Calculated properties

With r²SCAN+U, we obtain for CuMnAsO4 in Cmcm a volume of 11.7 Å3/atom. Calculations on Be_Al in AgAlS2 in Pna21 with the study of a defect (r²SCAN+rVV10, against HSE06's band edges) yield a defect formation energy (DFE) with E_F at the center of the band gap, under defect-favoring growth conditions of 0.12 eV, an acceptor-related photoluminescence band maximum ħω_max of 3.00 eV and a defect capture barrier E_b (classical) of 22.05 eV. With DFT-r2SCAN, we obtain for Nb2Co3Al in P63/mmc a net magnetization of 1.09 μB per atom. Calculations on the (110) surface of Ti4CuAu3 in P4mm with DFT-PBEsol yield a surface energy of 1.77 J/m^2. Calculations on Ba8Bi4Rh3IrO20 in P1 with r²SCAN+rVV10 yield a crystal density of 7.90 g cm⁻³, a formation energy with respect to competing phases of 56 meV per atom and a cohesive energy of 5.06 eV per atom. With HSE06+D3, we obtain for BiInF8 in C2/c a volume of 17.1 Å3/atom. With r²SCAN+rVV10, we obtain for K6OS2 in P-62m a net magnetization of 0.00 μB per atom. With DFT-r2SCAN, we obtain for TiTc2Si6 in Fmmm a bulk elastic modulus of 200 GPa. With DFT-r2SCAN, we obtain for RbNb5O13 in Pbcm a crystal density of 4.81 g cm⁻³, a formation energy with respect to competing phases of -9 meV per atom and a cohesive energy of 6.55 eV per atom. Calculations on Ga2S3 in P-3m1 with r²SCAN+rVV10 yield a volume of 20.3 Å3/atom. Experimentally, Ga2S3 (Cc) has a volume of 21.34 Å³/atom (294 K, diffraction). Calculations on a neutral Mg vacancy in MgIrCu in Imma (Mg-rich) with DFT-PBEsol yield a defect formation enthalpy ΔH_f of 2.47 eV. Calculations on ZrCoGaAl4 in P4/mmm with DFT-r2SCAN yield a volume of 15.8 Å3/atom. Calculations on CaAg2GeSe4 in I-42m with DFT-r2SCAN yield a rigidity modulus of 8 GPa and a modulus of elasticity in tension of 23 GPa. With DFT-r2SCAN, we obtain for Li2SrBr4 in C2/m a crystal density of 3.44 g cm⁻³ and a cohesive energy of 3.45 eV per atom. Calculations on LiCuCdGeS4 in I-4 with r²SCAN's harmonic phonons, and in part a learned potential's expansion of a structure that it relaxed and DFT didn't yield a zero-point renormalization of the band gap (r2SCAN phonons) of -142 meV, a band-gap shift ΔE_g at 300 K from the static-lattice value, using r2SCAN phonons of -258 meV and a band gap temperature coefficient near 300 K (r2SCAN phonons) of -0.619 meV/K. Calculations on the (310) YFe4Pt2 surface in P42/mnm with DFT-r2SCAN yield an E_vac − E_F of 3.84 eV.